Formula  Symmetry  System  Functional  Average volume per atom [Å3/atom]  lab value
NbWMo2  Fm-3m, #225  -  PBE  16.4  -
Cu  Fm-3m  at 3 GPa  PBE  11.7  Cu (Fm-3m) at ambient pressure: volume = 11.50 Å³/atom (diffraction)